DFT results

## NaMgPd3Pt3AlSi3 [Cm], He interstitial
DFT (r2SCAN) results
ΔM_tot of the cell on adding one He atom: 0.00 μB

## GdCuHg30Se8S24 [Cm]
hybrid DFT (HSE06) results
theoretical bandgap energy: 0.42 eV

## Na5TlCo2Hf2V6O24 [C2/c]
r2SCAN+U results
oxygen evolution overpotential η: 0.57 V
ΔG(OH* → O*): 1.80 eV
ΔG_OH*: 1.30 eV

## Sc4Te5 [I4/m]
DFT (r2SCAN) results
bulk modulus B0: 52 GPa

## NdScGe [I4/mmm]
DFT (r2SCAN) results
shear modulus μ: 48 GPa
elastic modulus (E): 118 GPa

## NbCoSi2 [Pbam]
DFT (r2SCAN) results
cell volume per atom: 13.0 Å³ per atom

## CsCuHfSe3 [Cmcm]
r2SCAN+rVV10 results
calculated density: 6.51 g/cc
ΔE vs. competing phases: -28 meV per atom
atomisation energy per atom: 4.60 eV atom⁻¹

## Zr6Pb3C4 [P-6m2]
DFT (r2SCAN) results
shear modulus μ: 74 GPa
elastic modulus (E): 182 GPa

## Cu3GaAl10O18 [P1]
r2SCAN, without spin-orbit coupling, over all directions results
average electron effective mass: 0.61 m0

## Cs2SrCaI6 [P21/c]
DFT (r2SCAN) results
formation energy per atom: -1.88 eV atom⁻¹

## Tl3TaS4 [I-43m]
r2SCAN+rVV10 results
calculated density: 6.82 g/cc
ΔE vs. competing phases: -36 meV per atom
atomisation energy per atom: 4.23 eV atom⁻¹

## MgNi2Si2 [I4/mmm], (105) surface, treated as non-magnetic
DFT (r2SCAN) results
work function: 4.18 eV

## TiTaFe4Al2 [P4/mmm]
DFT (r2SCAN) results
cell volume per atom: 12.4 Å³ per atom

## Hf3ZrN2 [C2/m], neutral N vacancy
DFT (r2SCAN) results
vacancy-induced Δμ_tot: 0.00 μB

## Cs2CaZrTe4 [P2/m]
DFT (r2SCAN) results
bulk modulus B0: 28 GPa

## Ba15PbCu8W8O48 [Pm]
r2SCAN+U results
calculated density: 7.73 g/cc
ΔE vs. competing phases: 14 meV per atom

## scheelite SrWO4 [I41/a]
r2SCAN+U results
bulk modulus B0: 73 GPa
observed: bulk modulus = 64 GPa

## NaSrZnSiC6 [P3m1]
DFT (r2SCAN) results
shear modulus μ: 60 GPa
elastic modulus (E): 148 GPa

## NaYMg2S4 [P2/c]
hybrid DFT (HSE06) results
theoretical bandgap energy: 3.58 eV

## ZnAlAsSe [R3m]
derived from HSE06, and from the study of doping limits (r2SCAN+rVV10, against HSE06's band edges) results
width of the Fermi-level window between the doping limits: 1.54 eV

## Mn2Cr(BO3)3 [C2/c]
hybrid DFT (HSE06) results
formation energy per atom: -2.26 eV atom⁻¹

## As2O5 [P21/c]
hybrid DFT (HSE06) results
cell volume per atom: 11.4 Å³ per atom
observed: As2O5 (P212121): volume = 12.07 Å³/atom (diffraction)

## TlCuZn10S12 [Cm]
r2SCANh results
theoretical band-gap energy (incl. SOC): 1.31 eV
calculated density: 4.52 g/cc
ΔE vs. competing phases: 21 meV per atom

## Li17Mg18Ni4 [I4/mmm]
DFT (PBEsol) results
calculated density: 1.82 g/cc
ΔE vs. competing phases: 49 meV per atom
DOS at EF: 0.41 per eV per atom